Q: What does DFT (LDA) give for BaSrHf2O6 (R3)?
A: The calculated band-gap energy is 4.52 eV.

Task: estimate the DSH result for PO2 (C2).
Answer: calculated band-gap energy 6.59 eV

Q: What does WC give for Hf2PtSi2 (Immm)?
A: The calculated band-gap energy is 0.00 eV.

Q: What does DFT (r2SCAN) give for 8H-zinc sulfide (P6_3mc) (-0.8% biaxial strain in the (11-20) plane)?
A: The calculated band-gap energy is 2.75 eV.
Experimentally, unstrained ZnS (8H, P63mc) has a band gap of 3.83 eV.

Q: What does DFT (PBEsol) give for Mn2PtNi9 (P-3m1)?
A: The calculated band-gap energy is 0.00 eV.

Q: What does rSCAN give for ScGaAlN3 (I4mm) (+1.6% uniaxial strain along [001])?
A: The calculated band-gap energy is 1.23 eV.

Task: estimate the hybrid DFT (HSE06) result for CuGe2Te3 (Imm2).
Answer: calculated band-gap energy 0.00 eV

Q: What does TASK give for indium phosphide?
A: The calculated band-gap energy is 1.76 eV.
Experiment gives it a band gap of 1.42 eV (zincblende).

Q: What does RS-DDH give for zinc telluride (+1.2% uniaxial strain along [110])?
A: The calculated band-gap energy is 1.97 eV.
As measured, unstrained ZnTe (cubic, F-43m) has a band gap of 2.25 eV (300 K).

Q: What does sX-LDA give for Ag2InBS4 (I-4) (+1% biaxial strain in the (001) plane)?
A: The calculated band-gap energy is 1.95 eV.

Task: estimate the optB86b-vdW result for Sn2HfTe6 (C2/m).
Answer: calculated band-gap energy 0.00 eV

Q: What does hybrid DFT (HSE06) give for Ti3GaC (Cmcm) (-1.6% uniaxial strain along [001])?
A: The calculated band-gap energy is 0.00 eV.

Task: estimate the DFT (LDA) result for Be3CdS3Se (R3m) (on the lattice of Be3ZnS3Se).
Answer: calculated band-gap energy 0.56 eV

Task: estimate the B1WC result for defect chalcopyrite cadmium thiogallate.
Answer: calculated band-gap energy 3.22 eV
In the lab, it shows a band gap of 3.44 eV (298 K, direct; nature of gap disputed, absorption).

Q: What does HISS give for YSc2In3 (P4/mmm)?
A: The calculated band-gap energy is 0.00 eV.

Q: What does HISS+SOC give for Be3ZnSeTe3 (Pm) (+2% biaxial strain in the (100) plane)?
A: The calculated band-gap energy is 2.32 eV.